Simulation summary

At the vdW-DF-C09 level, neutral V$_\text{O}$ in burnt lime (CaO) (No. 139) ((001)-oriented, in-plane biaxial strain of +3%, supercell size 32 atoms) shows a theoretical largest energy gap near the Fermi level of 2.428 eV and a theoretical HOMO-LUMO gap of 0.623 eV. Measurements on undoped CaO (Fm-3m) find a band gap of 7.0 eV. At the HSE06 level, a sheet of BiSbTe3 (P2/m) (2 layers) shows a theoretical energy gap of 0.72 eV. At the optB88-vdW level, TaNbWS$_{6}$ (No. 8) (remark: doubtful: it includes the strain energy of another functional's geometry) shows an E$_{f}$ of -1.24 eV/atom. According to PBE+D3(BJ), V substituting for Ti in TiSnS3Se (P3m1) (1 in 4) has a ΔE$_{sub}$ of 1.68 eV. According to r2SCAN+rVV10, neutral S$_\text{i}$ in Mo$_{2}$SSe$_{3}$ (No. 164) (36-site supercell) has a theoretical HOMO-LUMO gap of 0.147 eV. At the PBEsol level, Zn$_\text{Al}$ in H-phase Ti$_{2}$AlC (25% Zn-doped) shows a DOS within ~0.4 eV of E$_{F}$ of 0.483 states/eV per atom. At the PBE+D3(BJ) level, neutral Nb$_\text{Mo}$ (site 2 of 3) in NbMo$_{3}$S$_{8}$ (No. 25) (24-atom simulation cell, with respect to the elemental phases) shows a formation enthalpy of -0.43 eV. According to PBE, W$_{3}$Re (No. 223) (remark: doubtful) has a DOS within ~0.4 eV of E$_{F}$ of 0.714 states/eV per atom. According to PBE, the (110) surface plane of palladium (Pd) (slab thickness = 7.0 Å) has an avg. NN distance r$_{NN}$ of 2.706 angstrom, a slab thickness between the outermost nuclei of 5.393 angstrom and a shortest nearest-neighbor distance of 2.696 angstrom. According to PBEsol, As$_\text{Si}$ in Ru$_{2}$GeSi (No. 123) (12.5% As-doped) has a DOS within ~0.4 eV of E$_{F}$ of 0.223 states/eV per atom. According to PBEsol, MnFeP$_{2}$ (No. 31) has a lattice parameter along the a axis of 2.948 angstrom, a cell length b of 5.178 angstrom, a unit-cell parameter c of 5.774 angstrom, a ρ of 6.508 g/cc, an avg. NN distance r$_{NN}$ of 2.220 angstrom and a shortest nearest-neighbor distance of 2.218 angstrom. At the r2SCAN+rVV10 level, neutral N$_\text{i}$ in B$_{6}$PN$_{5}$ (No. 157) (36-site supercell) shows a net spin magnetisation per cell of 1 μ_B and a maximum atom-resolved spin moment of 0.255 μ_B. At the LDA level, a freestanding sheet of Janus SnSSe (No. 156) (1-layer slab) shows a theoretical energy gap of 0.86 eV. Experimentally, SnSSe (alloy, P-3m1) has a band gap of 1.59 eV (nanostructure, diffuse reflectance). According to MS2, neutral V$_\text{Te}$ in a sheet of Al$_{2}$TeSe (36-site supercell) has a theoretical largest energy gap near the Fermi level of 1.526 eV and a theoretical HOMO-LUMO gap of 1.526 eV. At the HSE06 level, the (010) surface of InBr (Cmcm) (18.1 Å film) shows an ionization energy of 4.46 eV. According to r2SCAN+rVV10, the (001) surface plane of tungsten digermanide (WGe$_{2}$) (No. 139) (slab thickness = 12.3 Å) (remark: doubtful: it includes the strain energy of another functional's geometry) has a surface energy of 1.94 J/m². At the PBE+D3(BJ) level, Ge$_\text{Al}$ (site 4 of 4) in Al$_{4}$TeSe$_{2}$S (No. 156) (+0.75% biaxial strain in the (0001) plane (indexed on the ordered cell), 1 in 16) (remark: doubtful: the moment doesn't fit the electron count, so bands are partly filled on this k-mesh) shows a net spin magnetisation per cell of 0.779 μ_B and a maximum atom-resolved spin moment of 0.118 μ_B. At the PBEsol level, a freestanding sheet of ScSbTe$_{3}$ (remark: doubtful) shows an ionization energy of 4.49 eV. At the AM05 level, the (100) surface of Ti2CSi (P21/m) (9.3 Å film) shows a DOS within ~0.2 eV of E$_{F}$ of 0.756 states/eV per atom. At the MEAM (force field) level, carborundum (SiC) (No. 8) (remark: doubtful: it relaxed to a cell whose proportions differ from the given one's by over 8%) shows a cell volume per atom of 8.9 Å³ per atom. When SiC (R3m) is measured, the volume is 10.33 Å³/atom (diffraction). According to PBE, Zn$_\text{Ti}$ in CsCl-type CoTi (1 out of 16) has a spin polarization near E$_{F}$ of 27.18 %. According to r2SCAN, Cl$_\text{S}$ in Cd$_{2}$SSe (No. 129) (1 out of 8) (remark: doubtful: it includes the strain energy of another functional's geometry) has a ΔE$_{sub}$ of -0.74 eV. At the PBE+D3(BJ) level, N$_\text{O}$ (site 1 of 3) in InAlO$_{3}$ (No. 160) (4.76% N-doped) shows a lattice parameter along the a axis of 3.262 angstrom, a unit-cell parameter c of 18.07 angstrom, an average nearest-neighbor distance at the doped site of 1.906 angstrom and a relative variation of the volume per atom of 0.426 %. At the PBEsol level, the (11-20) surface plane of AlCu (No. 187) (slab thickness = 6.9 Å) shows an avg. NN distance r$_{NN}$ of 2.474 angstrom, a slab thickness between the outermost nuclei of 5.624 angstrom and a shortest nearest-neighbor distance of 2.445 angstrom.